Task: estimate the BEEF-vdW result for RaMnWO$_6$ [P312, No. 149] (at 6 GPa).
Answer: average volume per atom 14.6 A^3/atom

Q: What does r2SCAN give for CaHfN$_2$O$_8$ [P$\bar{3}$, No. 147]?
A: The enthalpy of formation is -1.42 eV per atom.

Task: estimate the HSE06 result for Ba$_3$SrNb$_2$O$_9$ [P$\bar{3}$m1, No. 164] (+2.4% uniaxial strain along [11-20], other dimensions held).
Answer: calculated E$_{gap}$ 4.37 eV

Q: What does OFR2 give for WMo3VC5 [Amm2] (+2% uniaxial strain along [001])?
A: The calculated E$_{gap}$ is 0.00 eV.

Q: What does HSE06 give for AlBP$_2$ [R3m, No. 160]?
A: The calculated E$_{gap}$ is 1.36 eV.

Q: What does rVV10 give for C$_{13}$H$_6$S$_{12}$ [P$\bar{1}$, No. 2]?
A: The average volume per atom is 15.0 A^3/atom.
Experimentally, C13H6S12 (P-1) has a volume of 15.35 Å³/atom (150 K, diffraction).

Q: What does SevenNet-0 (machine-learned potential) give for ZrNiAuSi$_2$ [I$\bar{4}$m2, No. 119] (remark: without LO-TO splitting)?
A: The highest-frequency Γ mode without LO–TO splitting is 542 1/cm.

Task: estimate the r2SCAN result for HfRhGe [Pnma, No. 62].
Answer: enthalpy of formation -0.93 eV per atom

Q: What does PBEsol give for double perovskite Sr$_2$CuWO$_6$ (-1.5% biaxial strain in the (100) plane)?
A: The DOS within ~0.2 eV of E$_F$ is 0.332 states/eV per atom, the elastic strain energy is 4.408 meV per atom and the ⟨σ$_∥$⟩ (tension positive) is -3.604 GPa.

Q: What does GLLB-SC give for AlBN2 [P-4m2] (+3% biaxial strain in the (110) plane, other dimensions held)?
A: The conduction-band effective mass is 0.45 m_e.

Q: What does PET-OMat-S (machine-learned potential) give for ordered Cd$_{0.25}$Hg$_{0.75}$S$_{0.25}$Te$_{0.75}$ [Amm2, No. 38]?
A: The bulk elastic modulus is 36 GPa.

Q: What does PBEsol give for GaB2NSb2 [P3m1]?
A: The average volume per atom is 16.0 A^3/atom.

Task: estimate the PBEsol result for LiNaTa2S6 [Amm2].
Answer: m$_h$* (harmonic average over directions) 0.972 m_e

Task: estimate the SCAN result for Ti2VMoS8 [Pmm2].
Answer: DOS within ~0.4 eV of E$_F$ 0.421 states/eV per atom

Q: What does r2SCAN give for Hf3NbCN2 [Imm2] (+1% uniaxial strain along [001])?
A: The average volume per atom is 13.2 A^3/atom.

Task: estimate the HSE06 result for ordered InP$_{0.4}$As$_{0.4}$Sb$_{0.2}$ [C2, No. 5].
Answer: calculated E$_{gap}$ 0.66 eV